Crystal, Space group, System, Method, Remark, Result, experiment
Fe₆CoPtNi₂ intermetallic, P4mm, -, GGA-PBEsol, -, magnetic moment 1.9 μB per atom, -
ordered Hf₀.₅Zr₀.₅C, Fd-3m, -, LAK, doubtful: it includes the strain energy of another functional's geometry, formation energy -1.0 eV per atom, -
ordered In₀.₅Ga₀.₅N, P3m1, -1% equibiaxial strain in (0001), GFN1-xTB (tight binding), -, lowest optical phonon at the zone centre (negative if imaginary) 78.84 cm⁻¹, -
aluminum tantalum niobium oxide (Al₂TaNbO₈), Pnc2, "+1.5% biaxial strain parallel to (100), zero out-of-plane strain", r²SCAN, -, mean distance to the nearest neighbour 1.899 Å; shortest distance from Al to its first shell of neighbours 1.889 Å; longest distance from Al to its first shell of neighbours 1.962 Å, -
ThZn₂ intermetallic, P6/mmm, -, r²SCAN, -, lattice constant a 4.513 Å; lattice constant c 3.650 Å; density 9.356 g/cm³; mean distance to the nearest neighbour 2.798 Å; shortest distance from Th to its first shell of neighbours 3.181 Å; longest distance from Th to its first shell of neighbours 3.650 Å, "a = 4.2, c = 4.17 Å (diffraction)"
Ta2Si, I4/mcm, -, GGA-PBEsol, -, lattice constant a 6.144 Å; lattice constant c 5.045 Å; density 13.60 g/cm³; mean distance to the nearest neighbour 2.590 Å, "a = 6.157 Å (tetragonal), density 13.54 g/cm³ (tetragonal, theoretical density)"
Ru₃Ga intermetallic, Fm-3m, -, r²SCAN, -, magnetic moment 0.6 μB per atom, -
Sr2HfPbO6, P4/m, -, GGA-PBEsol, -, electron effective mass 0.35 electron masses, -
BiSbTe₃, C2/m, -, DFT-LDA, doubtful: it includes the strain energy of another functional's geometry, formation energy -0.1 eV per atom, -
hexagonal NbB₂, -, -, PET-OMAD-S (machine-learned potential), without LO-TO splitting, highest zone-center phonon 764 cm⁻¹, -
Zn4SiIBr3, P-43m, -, PET-OMat-S (machine-learned potential), -, formation energy -0.1 eV per atom, -
MgCr2O4, Fd-3m, -, GGA-PBEsol, not the ground state, magnetic moment 0.9 μB per atom, -
Na3As-type Na₃P, -, -, HSE03, -, theoretical band gap 0.9 eV, -
sodium lanthanum titanium oxide (NaLaTi₂O₆), P4/mmm, -, WC, doubtful: it includes the strain energy of another functional's geometry, formation energy -3.1 eV per atom, -
B2 AlCo, Pm-3m, -, AM05, without LO-TO splitting, highest zone-center phonon 350 cm⁻¹, -
scandium gallium nitride (Sc₂GaN₃), Immm, lattice fixed to that of Sc₂AlN₃, GGA-PBEsol, without LO-TO splitting, highest zone-center phonon 624 cm⁻¹, -
aluminum gallium tungsten oxide (Al₅GaWO₁₂), P1, -, GGA-PBE, doubtful, hole mass (harmonic mean over directions) 1.138 m_e, -
Ga₂NP, P3m1, -4.5% equibiaxial strain in (0001), PBE+D4, -, "density of states within about 0.2 eV of the Fermi level 0.099 states/eV per atom; energy relative to the unstrained cell 49.38 meV/atom; mean in-plane stress, positive in tension -12.05 GPa", -
NbCu, R-3m, -, SevenNet-l3i5 (machine-learned potential), -, elastic constant C11 133.1 GPa; elastic constant C12 124.6 GPa; elastic constant C13 56.57 GPa; elastic constant C33 295.6 GPa; elastic constant C44 47.10 GPa, -
molybdenum oxide (MoO₃), -, "2D sheet, ε_biax = +0.75% in plane", GGA-PBE, -, theoretical smallest direct gap 2.855 eV, -
ordered MoS₁.₅Se₀.₅, P3m1, "[1-100] axis strained by +3%, remaining dimensions unchanged", MACE-MPA-0+D3(BJ) (machine-learned potential), without LO-TO splitting, highest zone-center phonon 462 cm⁻¹, -
molybdenum phosphide (MoP), P-6m2, -, rSCAN, -, volume 14 Å³ per atom, volume 14.35 Å³/atom (diffraction)
Au₆CTe, P-6m2, -, DFT-LDA, -, volume 18 Å³ per atom, -
B4N3As, C2/m, on the lattice of B4N3P, r2SCAN+SOC, -, density of states within about 0.4 eV of the Fermi level 0.139 states/eV per atom, -